TM run on Cr1 Na2 Te4 Ti1 (space group P2/m) finished: spin polarisation near the Fermi level = 98.61 %, largest spin moment on one atom = 3.196 μB
rev-vdW-DF2 run on C1 Sb1 Zr2 (space group P6_3/mmc) finished: density of states within about 0.2 eV of the Fermi level = 0.516 states/eV per atom
MACE-MPA-0 (machine-learned potential) run on Ni1 Si2 (space group Fm-3m), +2.25% shear strain between [110] and [001] finished: energy relative to the unstrained cell = 1.197 meV/atom, shear stress = 1.267 GPa
DFT-HSE06 run on monoclinic Y2O3 (space group C2/m), +2.25% uniaxial strain along [100] (remark: without LO-TO splitting) finished: top optical phonon = 612 cm-1; vs measured: unstrained Y2O3 (Ia-3): highest zone-centre phonon = 592 cm⁻¹ (powder, Raman)
DFT-r2SCAN run on B1 Ga1 P2 (space group P3m1), +2% uniaxial strain along [1-100], other dimensions held finished: mean distance to the nearest neighbour = 2.088 Å, shortest distance from B to its first shell of neighbours = 1.984 Å, longest distance from B to its first shell of neighbours = 2.161 Å
DFT (LDA) run on N1 Ti1 (space group P-62m) finished: volume = 10.0 Å³/atom; vs measured: N1 Ti1 (Fm-3m): volume = 9.49 Å³/atom (diffraction)
DFT-PBEsol run on In1 O4 P1 (space group F-43m) finished: Poisson's ratio (Hill average) = 0.443, longitudinal speed of sound in a polycrystal = 6.561 km/s, transverse speed of sound in a polycrystal = 2.099 km/s, elastic Debye temperature = 252.4 K
DFT-HSE06 run on Cu1 Ge1 Mg1 Pd1 (space group F-43m) (remark: doubtful: it includes the strain energy of another functional's geometry) finished: energy of formation = -0.43 eV/atom
DFT-r2SCAN run on β-Y2NCl3 (space group C2/m) finished: lattice constant a = 15.83 Å, lattice constant b = 3.828 Å, lattice constant c = 10.55 Å, density = 3.588 g/cm³, mean distance to the nearest neighbour = 2.503 Å, β of the conventional cell = 120.3 °
PBEsol+DMFT run on Li1 Ni1 Rh1 Sc1 (space group F-43m) finished: largest lasting moment of a d shell in the paramagnet = 0.047 μB, largest instantaneous moment of a d shell = 1.100 μB, mass enhancement of the quasiparticles = 1.127
PBE0 run on CdMnS2 (space group Pmm2) (remark: not the ground state) finished: computed band gap = 2.54 eV; vs measured: Mn0.5Cd0.5S (alloy): optical gap = 2.24 eV (powder, direct-gap plot, (αhν)^2, diffuse reflectance Tauc plot)
DFT-PBEsol run on H4 Pt1 Sr2 (space group I4/mmm), +2% biaxial strain in the (001) plane, other dimensions held finished: lowest optical phonon at the zone centre (negative if imaginary) = 78.91 cm⁻¹
rev-vdW-DF2 run on Ca1 Sn2 Te3 (space group P-3m1) finished: mean electron mass = 0.16 m_e
DFT-HSE06 run on Ge5 S1 Se1 Te3 (space group Cm), +1% biaxial strain in the (001) plane finished: lattice constant a = 7.675 Å, lattice constant b = 4.100 Å, lattice constant c = 16.46 Å, density = 5.525 g/cm³, mean distance to the nearest neighbour = 2.647 Å, shortest distance from Te to its first shell of neighbours = 2.787 Å
DFT-r2SCAN run on PtNi5 (space group Cmmm) (remark: without LO-TO splitting) finished: top optical phonon = 273 cm-1
SG4 run on Ge1 Si2 Ta2 V1 (space group Cmmm) finished: energy of formation = -0.31 eV/atom
GW (G0W0 from HSE06) run on CaCuTeF (space group P4/nmm), -1.5% biaxial strain in the (001) plane finished: computed smallest direct gap = 2.967 eV
mBJ run on Al3 As4 In1 (space group P-43m), -0.8% uniaxial strain along [001] finished: computed smallest direct gap = 2.108 eV
DFT-r2SCAN run on magnetite (Fe3O4), -1.5% uniaxial strain along [001] finished: density = 5.114 g/cm³, mean distance to the nearest neighbour = 1.957 Å, shortest distance from Fe to its first shell of neighbours = 1.920 Å, longest distance from Fe to its first shell of neighbours = 2.064 Å, mean transverse strain = 0.596 %; vs measured: unstrained Fe3O4 (cubic, Fd-3m): density = 5.17 g/cm³ (298 K)
SG4 run on Ga1 H2 K1 (space group Cmcm) finished: energy of formation = -0.18 eV/atom
HSE06+D3(BJ) run on Pt3 Se2 Te4 (space group R3) finished: computed band gap = 0.00 eV
DFT-HSE06 run on Au1 In1 Te2 (space group P1) finished: computed smallest direct gap = 1.694 eV, hole mass (harmonic mean over directions) = 0.488 m_e, shear modulus (Hill average) = 8.87 GPa, Young's modulus (Hill average) = 22.27 GPa, Poisson's ratio (Hill average) = 0.256, longitudinal speed of sound in a polycrystal = 1.955 km/s
DFT-PBEsol run on Au1 Ga3 Sr1 (space group I4mm), on the lattice of SrNiGa3 finished: computed band gap = 0.00 eV
DFT-r2SCAN run on Au1 Na1 S2 (space group C2/m) finished: hole mass (harmonic mean over directions) = 0.358 m_e